DFT results

L10 NiFe [P4/mmm] was studied in PBEsol, where its unit-cell edge length a equals 2.473 Å and its lattice parameter c equals 3.523 Å. Experimentally, it has a = 2.533, c = 3.582 Å (diffraction).
Within r2SCAN, IrRhCo2 [I-4m2] is found to have a unit-cell edge length a of 3.693 Å, a lattice parameter c of 7.385 Å, a volumetric mass density of 13.62 g/cm3, an average distance from each atom to its closest neighbor of 2.611 Å and a minimum nearest-neighbour distance of 2.611 Å.
Al2Mg6Sr [No. 123] was studied in r2SCAN, where its unit-cell edge length a equals 4.616 Å and its lattice parameter c equals 10.28 Å.
A gallium atom occupying a germanium lattice site in GeIrTi [No. 187] (1-in-12 replacement) was studied in r2SCAN, where its unit-cell edge length a equals 4.257 Å, its lattice parameter c equals 2.862 Å, its average distance from the dopant site to its 3 nearest neighbors equals 2.470 Å and its volume change per atom equals 0.029 %.
Within rev-vdW-DF2, S2Ta [No. 8] is found to have a unit-cell edge length a of 5.782 Å, a b lattice parameter of 3.339 Å, a lattice parameter c of 12.04 Å, a volumetric mass density of 7.094 g/cm3, an average distance from each atom to its closest neighbor of 2.474 Å and an average distance from S to its 3 nearest neighbors of 2.475 Å. When S2Ta (phase not stated) is measured, the density is 6.86 g/cm³.
Within r2SCAN, Al2CaLaSi2 [No. 12] is found to have a unit-cell edge length a of 7.273 Å, a b lattice parameter of 4.199 Å, a lattice parameter c of 8.951 Å, a volumetric mass density of 3.513 g/cm3, an average distance from each atom to its closest neighbor of 2.704 Å and an average distance from La to its 12 nearest neighbors of 3.335 Å.
Within HSE06, CaMoN4Sr2 [No. 31] is found to have a unit-cell edge length a of 7.652 Å, a b lattice parameter of 6.840 Å and a lattice parameter c of 5.608 Å.
Within r2SCAN, FeNi12Pt3 [No. 69] is found to have a unit-cell edge length a of 7.209 Å, a b lattice parameter of 7.212 Å and a lattice parameter c of 14.36 Å.
Within r2SCAN, Na substituting for Ca in CaRhF6 [R-3] (1 in 4) is found to have a unit-cell edge length a of 5.220 Å, a lattice parameter c of 14.70 Å, an average distance from the dopant site to its 6 nearest neighbors of 2.287 Å and a volume change per atom of -0.579 %.
CdHg5Se2Te4 [No. 8] was studied in PBEsol, where its unit-cell edge length a equals 14.96 Å, its b lattice parameter equals 4.518 Å and its lattice parameter c equals 12.74 Å.
Within r2SCAN, a zinc atom occupying an aluminum lattice site in C11b AlCr2 [No. 139] (1-in-9 replacement) is found to have a unit-cell edge length a of 2.931 Å, a lattice parameter c of 8.621 Å, an average distance from the dopant site to its 14 nearest neighbors of 2.722 Å and a volume change per atom of -0.042 %.
A rhenium atom occupying an iron lattice site (6-fold site) in magnetite (Fe3O4) [No. 227] (dopant: Re, 16.7%) was studied in r2SCAN (remark: doubtful), where its unit-cell edge length a equals 8.503 Å, its average distance from the dopant site to its 6 nearest neighbors equals 2.012 Å and its volume change per atom equals 1.853 %.
Within r2SCAN, Y substituting for Au in AuIn2 [Fm-3m] (1 in 8) is found to have a unit-cell edge length a of 6.676 Å, an average distance from the dopant site to its 8 nearest neighbors of 3.099 Å and a volume change per atom of 4.758 %.
Within r2SCAN, a nickel atom occupying a copper lattice site (next to 8 Al and 3 Co) in Al6CoCu2Ir [No. 156] (dopant: Ni, 25%) is found to have a unit-cell edge length a of 4.085 Å, a lattice parameter c of 10.01 Å, an average distance from the dopant site to its 11 nearest neighbors of 2.566 Å and a volume change per atom of -0.798 %.
Within r2SCAN, a tungsten atom occupying a titanium lattice site (8-fold site) in Ge3Ti5 [No. 193] (1-in-20 replacement) is found to have a unit-cell edge length a of 7.543 Å, a lattice parameter c of 5.191 Å, an average distance from the dopant site to its 8 nearest neighbors of 2.653 Å and a volume change per atom of -0.238 %.
A phosphorus atom occupying a sulfur lattice site (site 1 of 2) in La4PtS2Se [No. 10] (1-in-8 replacement) was studied in r2SCAN, where its unit-cell edge length a equals 7.426 Å, its b lattice parameter equals 4.181 Å, its lattice parameter c equals 7.458 Å, its average distance from the dopant site to its 6 nearest neighbors equals 2.948 Å and its volume change per atom equals 0.474 %.
An arsenic atom occupying a bismuth lattice site in AuBiIn [No. 12] (1-in-8 replacement) was studied in r2SCAN, where its unit-cell edge length a equals 7.887 Å, its b lattice parameter equals 4.551 Å, its lattice parameter c equals 9.088 Å, its average distance from the dopant site to its 3 nearest neighbors equals 2.742 Å and its volume change per atom equals -1.691 %.
Within r2SCAN+D3(BJ), Br2OY2 [No. 12] is found to have a unit-cell edge length a of 19.81 Å, a b lattice parameter of 3.887 Å, a lattice parameter c of 6.634 Å, a volumetric mass density of 4.625 g/cm3, an average distance from each atom to its closest neighbor of 2.486 Å and a conventional unit cell angle β of 96.35 degrees.
Sb4Se3Te3 [Cm] was studied in r2SCAN+D3(BJ), where its unit-cell edge length a equals 20.22 Å, its b lattice parameter equals 4.152 Å, its lattice parameter c equals 7.189 Å, its volumetric mass density equals 6.135 g/cm3, its average distance from each atom to its closest neighbor equals 2.914 Å and its conventional unit cell angle β equals 96.88 degrees.
LuCu6O8 [I4/mmm] was studied in r2SCAN, where its unit-cell edge length a equals 6.487 Å and its lattice parameter c equals 9.173 Å.
A bismuth atom occupying a tellurium lattice site (next to 6 Li and 3 Na) in LiNaTe [No. 189] (dopant: Bi, 5.56%) was studied in r2SCAN, where its unit-cell edge length a equals 7.475 Å, its lattice parameter c equals 4.590 Å, its average distance from the dopant site to its 9 nearest neighbors equals 3.079 Å and its volume change per atom equals 0.350 %.
Within r2SCAN, orthorhombic perovskite O3SrZr [No. 62] is found to have a unit-cell edge length a of 5.844 Å, a b lattice parameter of 8.218 Å, a lattice parameter c of 5.801 Å, a volumetric mass density of 5.408 g/cm3, an average distance from each atom to its closest neighbor of 2.187 Å and an average distance from Sr to its 8 nearest neighbors of 2.717 Å. Measurements on it find a = 5.796, b = 5.817, c = 8.205 Å (orthorhombic perovskite, 295 K, Pbnm setting, powder XRD, on the paper's own axes) and a density of 5.48 g/cm³.
Within r2SCAN, an indium atom occupying an aluminum lattice site (site 2 of 3) in Al3Cu3Ti2 [No. 47] (1-in-12 replacement) is found to have a unit-cell edge length a of 3.835 Å, a b lattice parameter of 3.926 Å, a lattice parameter c of 7.609 Å, an average distance from the dopant site to its 12 nearest neighbors of 2.794 Å and a volume change per atom of 1.501 %.
Within r2SCAN+rVV10, Mo substituting for Hf in 1T-HfSe2 [P-3m1] (1 in 9) is found to have a unit-cell edge length a of 3.722 Å, a lattice parameter c of 6.254 Å, an average distance from the dopant site to its 6 nearest neighbors of 2.623 Å and a volume change per atom of -1.748 %.